Calculations on Ta2Pt (space group I4/mcm, no. 140) with MS-PBEl yield a volume of 17.3 Å³/atom.
With r2SCAN meta-GGA, we obtain for Hf2RhAg3 (space group P4mm, no. 99) a volume of 17.8 Å³/atom.
With PET-OMAD-S (machine-learned potential), we obtain for ZnGa3N4 (space group P-43m, no. 215) a volume of 11.5 Å³/atom.
Measurements on unstrained TiRhAs (Pnma) find a volume of 14.88 Å³/atom (diffraction). Calculations on TiRhAs (space group F-43m, no. 216) (-1% uniaxial deformation along [111]) with LAK yield a volume of 17.2 Å³/atom.